formula & symmetry & system & theory & remark & result & experiment \\
\hline
Pt$_{2}$SnSrZn & I$\bar{4}$m2, No. 119 & - & PET-MAD-S 1.6 (machine-learned potential) & without LO-TO splitting & ω$_{max}$(Γ) 177 cm⁻¹ & - \\
Na2Li2CaP2 & R-3m & on the lattice of Na2Li2SrP2 & r2SCAN & - & total (electronic + ionic) dielectric constant 16.2 & - \\
AlGa$_{2}$Ni$_{2}$ & P$\bar{3}$m1, No. 164 & +1% biaxial strain in the (0001) plane & optB86b-vdW & doubtful & energy relative to the unstrained structure 2.290 meV per atom & - \\
Al$_{2}$GaN$_{6}$Sc$_{3}$ & P3m1, No. 156 & - & SCAN+rVV10 & doubtful & m$_{h}$* (harmonic average over directions) 0.870 m_e & - \\
As$_{3}$In$_{5}$O$_{2}$S & Pmm2, No. 25 & +1.6% uniaxial strain along [100] & PET-OMat-S (machine-learned potential) & - & lowest zone-center optical phonon frequency (negative if imaginary) 24.56 cm⁻¹ & - \\
Hf2ZrTa3Cr6 & Cmmm & - & r2SCAN & - & density 11.19 g/cm3; nearest-neighbor distance averaged over all atoms 2.717 Å; cell length a 4.487 Å; b-axis lattice constant 13.46 Å; cell parameter along the c axis 6.401 Å; average distance from the Cr site to its 14 nearest neighbors 2.940 Å & - \\
CdSTe$_{2}$Zn$_{2}$ & Imm2, No. 44 & - & PBEsol & - & mean atomic volume 26.7 Å^3/atom & - \\
Mo$_{3}$Ti & Fm$\bar{3}$m, No. 225 & - & PET-OMAD-S (machine-learned potential) & without LO-TO splitting & ω$_{max}$(Γ) 288 cm⁻¹ & - \\
Sc4HfCd & P4/mmm & - & WC & - & mean atomic volume 22.3 Å^3/atom & - \\
Al1 Bi4 In4 Sb1 & No. 1 & - & LDA & doubtful: it includes the strain energy of another functional's geometry & mixing energy relative to In$_{4}$AlSb$_{5}$ and In$_{4}$AlBi$_{5}$ in the I$\bar{4}$ structure 1.350 meV per atom & - \\
AgHf$_{3}$ & P4/mmm, No. 123 & - & optPBE-vdW & - & mean atomic volume 21.1 Å^3/atom & - \\
ordered Nb$_{0.25}$Ta$_{0.75}$ & Immm, No. 71 & at 8 GPa & HSE06 & - & DOS within ~0.2 eV of E$_{F}$ 1.006 states/eV per atom; average Fermi velocity 5.239 10⁵ m/s & - \\
CSiVZr & P$\bar{3}$m1, No. 164 & - & PBEsol & - & incompressibility 182 GPa & - \\
CoPt$_{4}$ & I4/m, No. 87 & - & rVV10 & - & mean atomic volume 15.4 Å^3/atom & - \\
Hf$_{2}$Mn & I4/mmm, No. 139 & - & PET-OMat-S (machine-learned potential) & - & C$_{44}$ 14.04 GPa; VRH Poisson's ratio 0.392; longitudinal sound speed in the polycrystalline material 3.460 km/s; polycrystalline shear wave velocity 1.461 km/s; Θ$_{D}$ (elastic) 187.8 K & - \\
Ni$_{2}$SnZr$_{2}$ & Cmmm, No. 65 & +1.5% biaxial strain in the (010) plane, other dimensions held & r2SCAN & - & computed energy band gap 0.00 eV & - \\
Ge$_{4}$Pb$_{3}$Sn$_{5}$ & Cm, No. 8 & - & r2SCAN & - & density 6.433 g/cm3; nearest-neighbor distance averaged over all atoms 2.684 Å; cell length a 16.62 Å; b-axis lattice constant 4.500 Å; cell parameter along the c axis 10.80 Å; β angle of the conventional unit cell 105.9 deg & - \\
ordered InP$_{0.5}$As$_{0.25}$Sb$_{0.25}$ & P3m1, No. 156 & - & M06-2X & - & computed energy band gap 2.25 eV & - \\
CsRbPtH2 & R3m & - & TM & - & computed min. direct gap 2.234 eV & - \\
CHf$_{6}$NO & P312, No. 149 & -4.5% uniaxial strain along [1-100] & HSE06 & - & computed energy band gap 0.00 eV & - \\
BInN$_{5}$Sc$_{3}$ & Imm2, No. 44 & - & LDA & doubtful: it includes the strain energy of another functional's geometry & formation energy per atom -1.05 eV atom⁻¹ & - \\
C$_{4}$Nb$_{2}$SiTi & P3m1, No. 156 & - & PET-OMat-S (machine-learned potential) & - & formation energy per atom 0.02 eV atom⁻¹ & - \\
InLaSe$_{3}$ & Pnma, No. 62 & - & HSE06 & - & computed energy band gap 1.61 eV & - \\
ordered Al$_{0.8}$Ga$_{0.2}$N & Immm, No. 71 & -3.6% biaxial strain in the (001) plane, other dimensions held & r2SCAN & without LO-TO splitting & ω$_{max}$(Γ) 850 cm⁻¹ & - \\
ordered W$_{0.5}$Mo$_{0.5}$S$_{1.75}$Se$_{0.25}$ & P3m1, No. 156 & +1.5% biaxial strain in the (0001) plane & PET-OMAD-S+D3(BJ) (machine-learned potential) & - & lowest zone-center optical phonon frequency (negative if imaginary) 22.28 cm⁻¹ & - \\
Mg$_{2}$Se$_{5}$TeZn$_{4}$ & P3m1, No. 156 & - & WC & - & computed energy band gap 0.58 eV & - \\
MgHgZn2S4 & I-42m & - & r2SCAN+D3(BJ) & - & m$_{h}$* (harmonic average over directions) 0.465 m_e & - \\
orthorhombic CuO$_{2}$Sr & - & -1% biaxial strain in the (010) plane & WC & - & energy relative to the unstrained structure 1.556 meV per atom; mean biaxial stress (tension positive) -1.702 GPa & - \\
NiAs-type MgSe & P6$_{3}$/mmc, No. 194 & -0.75% biaxial strain in the (0001) plane & r2SCAN & - & computed energy band gap 3.06 eV & unstrained MgSe (zincblende, F-43m): band gap 4.0 eV \\
PdSn2 & Fm-3m & - & LDA & - & formation energy per atom -0.43 eV atom⁻¹ & PdSn2 (I41/acd): formation enthalpy -150 kJ/mol, or -0.518 eV per atom (at 300 K, by direct drop calorimetry) \\
SrPb2SnTe4 & P4/mmm & - & r2SCAN+rVV10 & - & computed min. direct gap 1.005 eV & - \\
Pt$_{3}$SnSr$_{2}$ & R$\bar{3}$m, No. 166 & on the lattice of Sr2Rh3Sn & r2SCAN & - & electron-phonon resistivity at 300 K 19.7 μΩ cm & - \\